Computed values

Within r²SCAN, NbZn$_2$Si (niobium zinc silicide) (P4/mmm, #123) is found to have a volume per atom of 14.5 Å³ per atom. AlCsC$_2$O$_6$ (R$\bar{3}$, #148) was studied in DFT-LDA, where its volume per atom equals 12.4 Å³ per atom. Within GGA-PBEsol, K$_2$PtO$_2$ (potassium platinum oxide) (Cmc2$_1$, #36) is found to have a volume per atom of 16.5 Å³ per atom. Within OFR2, Ga$_3$BN$_2$As$_2$ (Cm, #8) is found to have a volume per atom of 14.5 Å³ per atom. Cd3Zn2S5 (I-4m2) was studied in DFT-LDA, where its volume per atom equals 21.9 Å³ per atom. MgSiN$_2$ (P3m1, #156) was studied in GGA-PBEsol, where its volume per atom equals 10.9 Å³ per atom. Within GGA-PBEsol, orthorhombic-II HfO$_2$ (-1.2% biaxial strain in the (001) plane) is found to have a volume per atom of 9.7 Å³ per atom. When unstrained HfO2 (P21/c) is measured, the volume is 11.53 Å³/atom (diffraction). SnSiO$_4$ (Pmmm, #47) was studied in GGA-PBEsol, where its volume per atom equals 10.1 Å³ per atom. intermetallic LaAl (Pm$\bar{3}$m, #221) was studied in DFT-LDA, where its volume per atom equals 25.8 Å³ per atom. Within r²SCAN, CdHg3SSe2Te (Cm) is found to have a volume per atom of 29.8 Å³ per atom. Within MACE-MPA-0 (machine-learned potential), TaSi$_3$C$_4$ (R3m, #160) is found to have a volume per atom of 11.5 Å³ per atom. Cu$_2$Sc$_2$Sr$_3$O$_5$Te$_2$ (I4/mmm, #139) was studied in HSE, where its volume per atom equals 17.4 Å³ per atom. intermetallic Nb$_6$PtAg (Pm$\bar{3}$, #200) was studied in r2SCAN+rVV10, where its volume per atom equals 17.6 Å³ per atom. Within MACE-MPA-0 (machine-learned potential), BaPO$_3$ (C2/m, #12) is found to have a volume per atom of 14.1 Å³ per atom. Within SevenNet-l3i5 (machine-learned potential), Ga$_3$InP$_2$Sb$_2$ (Pm, #6) (-1.5% uniaxial strain along [100]) is found to have a volume per atom of 26.2 Å³ per atom. Within SevenNet-l3i5 (machine-learned potential), intermetallic Mg$_2$LaZn$_2$ (I4/mmm, #139) (-1% biaxial strain in the (110) plane) is found to have a volume per atom of 22.7 Å³ per atom. Nowotny–Juza ZnLiAs (at 4.5 GPa) was studied in PBEsol+D3(BJ), where its volume per atom equals 15.4 Å³ per atom. zinc-blende InP (-2% biaxial strain in the (110) plane) was studied in LDA+SOC, where its volume per atom equals 24.1 Å³ per atom. In the lab, unstrained InP (F-43m) shows a volume of 25.03 Å³/atom (diffraction). MgIn$_3$O (magnesium indium oxide) (Pm$\bar{3}$m, #221) was studied in GGA-PBEsol, where its volume per atom equals 21.9 Å³ per atom. Zn$_4$Cs$_2$Rb$_2$AsP$_3$ (Cm, #8) was studied in r²SCAN, where its volume per atom equals 27.8 Å³ per atom. intermetallic NiCo$_3$ (Pmmm, #47) was studied in GGA-PBEsol, where its volume per atom equals 10.4 Å³ per atom. Within GGA-PBEsol, intermetallic VMnCd (I4mm, #107) is found to have a volume per atom of 14.2 Å³ per atom. intermetallic NiCu$_3$ (P4/mmm, #123) was studied in EAM (force field), where its volume per atom equals 11.7 Å³ per atom. Y$_2$CuGe (yttrium copper germanide) (Amm2, #38) was studied in r2SCAN+rVV10, where its volume per atom equals 22.3 Å³ per atom. NaSrInF$_6$ (sodium strontium indium fluoride) (P312, #149) was studied in r²SCAN, where its volume per atom equals 15.9 Å³ per atom. RhNaRb$_2$I$_4$Br$_2$ (C2/m, #12) was studied in r²SCAN, where its volume per atom equals 38.5 Å³ per atom. Within GGA-PBEsol, ScNbO$_4$ (scandium niobium oxide) (I4$_1$/a, #88) is found to have a volume per atom of 10.7 Å³ per atom. InBN$_2$ (P$\bar{4}$m2, #115) (at 4.5 GPa) was studied in r²SCAN, where its volume per atom equals 9.8 Å³ per atom. PbGe2Si5 (R3m) was studied in r2SCAN+SOC, where its volume per atom equals 22.8 Å³ per atom. TaP (tantalum phosphide) (I4$_1$md, #109) (+0.8% biaxial strain in the (001) plane) was studied in HSE, where its volume per atom equals 15.7 Å³ per atom. La2GaCoO6 (R-3) was studied in r2SCAN-L (remark: doubtful: the cell isn't fully relaxed), where its volume per atom equals 11.4 Å³ per atom. Within HSE, β-MoSi$_2$ (P6$_2$22, #180) (-1.2% biaxial strain in the (10-10) plane) is found to have a volume per atom of 12.9 Å³ per atom. As measured, unstrained MoSi2 (I4/mmm) has a volume of 13.42 Å³/atom (diffraction).